- Ba2SrSn2Sb4 (C2/m): r2SCAN+rVV10 volume 35.3 Å³ per atom
- francium tin iodide (Fr2SnI6) (Fm-3m): r2SCAN+rVV10 volume 44.3 Å³ per atom
- half-Heusler HfPtGe (F-43m): r2SCAN meta-GGA volume 19.3 Å³ per atom
- intermetallic Cu2TiSn (P4/mmm): r2SCAN meta-GGA volume 15.4 Å³ per atom
- Na2PaTe3 (C2/m): r2SCAN+rVV10 volume 32.2 Å³ per atom
- barium manganese silver arsenide (BaMnAgAs2) (I-4m2): r2SCAN meta-GGA volume 23.8 Å³ per atom
- intermetallic ScFe4Al (F-43m): r2SCAN meta-GGA volume 13.7 Å³ per atom
- potassium calcium plutonium oxide (K3CaPu2O9) (Cm): r2SCAN+U volume 15.4 Å³ per atom
- silver copper palladium fluoride (AgCuPdF6) (P42nm): r2SCAN meta-GGA volume 13.2 Å³ per atom
- CaScRh4 (F-43m): r2SCAN meta-GGA volume 16.8 Å³ per atom
- In2PuO6 (P42/mnm): r2SCAN+U volume 13.4 Å³ per atom
- silver tantalum tungsten oxide (AgTaWO6) (R3): r2SCAN meta-GGA volume 12.9 Å³ per atom
- actinium technetium oxide (Ac3Tc2O10) (C2/m): r2SCAN meta-GGA volume 14.1 Å³ per atom
- TiH2Te2 (C2/m): r2SCAN+rVV10 volume 23.0 Å³ per atom
- C15H16IN3O5 (P-1): r2SCAN+rVV10 volume 9.9 Å³ per atom
- intermetallic La2MgSn (Fm-3m): r2SCAN meta-GGA volume 30.6 Å³ per atom
- P4O6 (P21/m): r2SCAN+rVV10 volume 14.9 Å³ per atom [experimental value: volume = 16.60 Å³/atom (diffraction)]
- intermetallic AgInGa2 (C2/m): r2SCAN meta-GGA volume 20.3 Å³ per atom
- delafossite CuCoO2: r2SCAN+U volume 9.8 Å³ per atom [experimental value: volume = 10.05 Å³/atom (diffraction)]
- strontium platinum phosphide (SrPt2P3) (P21/c): r2SCAN meta-GGA volume 21.8 Å³ per atom
- KCu2InF8 (I422): r2SCAN+U volume 12.9 Å³ per atom
- AuGeSi (Pmm2): r2SCAN meta-GGA volume 22.6 Å³ per atom
- tungsten rhodium boride (W2Rh3B5) (Imm2): r2SCAN meta-GGA volume 10.5 Å³ per atom
- intermetallic YAg5Al7 (Imm2): r2SCAN meta-GGA volume 17.4 Å³ per atom